Calculations on PbSc2SnO6 (space group R3) with r²SCAN yield a hole mass (harmonic mean over directions) of 2.674 m_e, a shear modulus (Hill average) of 62.71 GPa, a Young's modulus (Hill average) of 165.2 GPa, an elastic constant C11 of 266.2 GPa and an elastic constant C12 of 131.1 GPa. Calculations on AlIn2B2As5 (space group Cm) with r²SCAN yield a hole mass (harmonic mean over directions) of 0.125 m_e, a highest zone-centre vibration of the computed cell of 592.1 cm⁻¹ and an energy of mixing from Al3B2As5 and In3B2As5 in the Imm2 structure of 1.474 meV/atom. With rev-vdW-DF2, we obtain for Ti2Pt2GeC (space group R3m) a hole mass (harmonic mean over directions) of 0.511 m_e. Calculations on BiSbSe3 (space group Pmn21) with r2SCAN+D3(BJ) yield a hole mass (harmonic mean over directions) of 0.809 m_e, a highest zone-centre vibration of the computed cell of 215.1 cm⁻¹ and an energy of mixing from Sb2Se3 and Bi2Se3 in the Pnma structure of 6.118 meV/atom. Calculations on indium orthoarsenate (space group I41/amd) with r2SCAN+D4 yield a hole mass (harmonic mean over directions) of 3.156 m_e. With r2SCAN+D3(BJ), we obtain for LiAuAl2S4 (space group I-4) a hole mass (harmonic mean over directions) of 1.472 m_e. With PBEsol, we obtain for BaSr2MgTe4 (space group P2/m) a hole mass (harmonic mean over directions) of 0.305 m_e, a shear modulus (Hill average) of 19.82 GPa, a Young's modulus (Hill average) of 50.39 GPa, a Poisson's ratio (Hill average) of 0.271 and a longitudinal speed of sound in a polycrystal of 3.553 km/s. Calculations on Mo3Se3S2Te (space group P1) with rVV10 yield a hole mass (harmonic mean over directions) of 0.593 m_e, a shear modulus (Hill average) of 18.56 GPa, a Young's modulus (Hill average) of 47.62 GPa and a Poisson's ratio (Hill average) of 0.282. With r²SCAN, we obtain for zinc diphosphide (space group Pna21) a hole mass (harmonic mean over directions) of 0.412 m_e. As measured, ZnP2 (P21/c) has a hole mass of 4.27 m_e (along a, exciton reflectivity and transmission spectra). Calculations on Rb2LuInI6 (space group Fm-3m) with HLE16 yield a hole mass (harmonic mean over directions) of 0.582 m_e. With WC, we obtain for MgTiRhAl (space group F-43m) a hole mass (harmonic mean over directions) of 1.042 m_e. Calculations on SnHg3ZnS5 (space group R3m) with r²SCAN yield a hole mass (harmonic mean over directions) of 0.228 m_e. With PBEsol, we obtain for Ba4SbTe2Cl (space group I4/mmm) a hole mass (harmonic mean over directions) of 0.308 m_e, a shear modulus (Hill average) of 16.60 GPa, a Young's modulus (Hill average) of 41.80 GPa, an elastic constant C11 of 76.04 GPa, an elastic constant C12 of 8.05 GPa and an elastic constant C13 of 8.15 GPa. With mTASK, we obtain for KAgZnS2 (space group P2/c) a hole mass (harmonic mean over directions) of 0.635 m_e. Calculations on ScInSe3 (space group P21/m) with WC yield a hole mass (harmonic mean over directions) of 0.360 m_e. Calculations on CdPbSnS3 (space group Pmn21) with HLE16 yield a hole mass (harmonic mean over directions) of 0.605 m_e. Calculations on Rb2K2CdBi2 (space group R-3m) with r²SCAN yield a hole mass (harmonic mean over directions) of 1.293 m_e. Calculations on Sn4GeS4Se6 (space group P3m1) with r2SCAN+D3(BJ) (remark: doubtful: the gap is so narrow that the bands may be inverted) yield a hole mass (harmonic mean over directions) of 0.593 m_e. Calculations on Cs2K2CdP2 (space group R-3m) with SCAN+rVV10 yield a hole mass (harmonic mean over directions) of 1.446 m_e. With PBEsol, we obtain for MgCd3Se2Te2 (space group Amm2) a hole mass (harmonic mean over directions) of 0.196 m_e, a shear modulus (Hill average) of 14.06 GPa, a Young's modulus (Hill average) of 38.18 GPa, a Poisson's ratio (Hill average) of 0.357 and a longitudinal speed of sound in a polycrystal of 3.479 km/s. With PBEsol, we obtain for Na2SrSbH (space group P4/mmm) (remark: doubtful: the gap is so narrow that the bands may be inverted) a hole mass (harmonic mean over directions) of 0.244 m_e. With r²SCAN, we obtain for Al6P5As (space group P-4m2) a hole mass (harmonic mean over directions) of 0.386 m_e. Calculations on In2Al5Sb7 (space group R3m) with PBEsol yield a hole mass (harmonic mean over directions) of 0.145 m_e. With GLLB-SC, we obtain for BeZnS2 (space group P-4m2) a hole mass (harmonic mean over directions) of 0.482 m_e.